Within r²SCAN+D3(BJ), Na1 O2 Rb1 Zn1 (I4mm, No. 107) is found to have a volume of 19.3 Å³ per atom.

As2 In4 P1 Sb1 (P-4m2, No. 115) was studied in PET-OMat-S (machine-learned potential), where its volume equals 30.4 Å³ per atom.

Ge3 Pt2 Si1 (P3m1, No. 156) was studied in HSE03, where its volume equals 21.5 Å³ per atom.

2H-CuAlO2 (P6_3/mmc, No. 194) (-1.2% biaxial strain in the (11-20) plane) was studied in r2SCAN, where its volume equals 9.7 Å³ per atom. As measured, unstrained CuAlO2 (P63/mmc) has a volume of 9.99 Å³/atom (diffraction).

Within r2SCAN, Au1 Mo1 V2 (P4/nmm, No. 129) is found to have a volume of 14.9 Å³ per atom.

Au1 Pd1 Sn4 (P4/mmm, No. 123) was studied in r2SCAN, where its volume equals 24.0 Å³ per atom.

Within r²SCAN+SOC, As3 In6 N1 P2 (P3m1, No. 156) is found to have a volume of 25.3 Å³ per atom.

Cu2CdSnSSe3 (Cm) was studied in PET-OMAD-S (machine-learned potential), where its volume equals 23.1 Å³ per atom.

Within r2SCAN, N1 Ru1 Ta2 (P-6m2, No. 187) is found to have a volume of 13.5 Å³ per atom.

Ge2 Mg3 Pt1 Zn3 (P-62m, No. 189) was studied in r²SCAN+rVV10, where its volume equals 17.0 Å³ per atom.

Within PBEsol, As2 Ga5 P2 Sb1 (R3m, No. 160) (-0.5% biaxial strain in the (10-10) plane) is found to have a volume of 22.6 Å³ per atom.

Within HSE12+SOC, Hf1 In3 Nb2 Ti6 (Cmmm, No. 65) (+1.2% biaxial strain in the (001) plane) is found to have a volume of 18.8 Å³ per atom.

Cs5CuO2Te (P4/mmm) was studied in PBEsol, where its volume equals 36.2 Å³ per atom.

Within r2SCAN, Cu3 Ge1 La2 (Pmm2, No. 25) is found to have a volume of 21.6 Å³ per atom.

rhombohedral LiNbO3 (R3c, No. 161) (-1% biaxial strain in the (11-20) plane) was studied in N12, where its volume equals 10.3 Å³ per atom. Experimentally, unstrained LiNbO3 (R3c) has a volume of 10.62 Å³/atom (293 K, diffraction).

Within PET-OMat-S (machine-learned potential), Ba1 Sr1 Te2 (P4/mmm, No. 123) (+2% uniaxial strain along [001]) is found to have a volume of 42.1 Å³ per atom.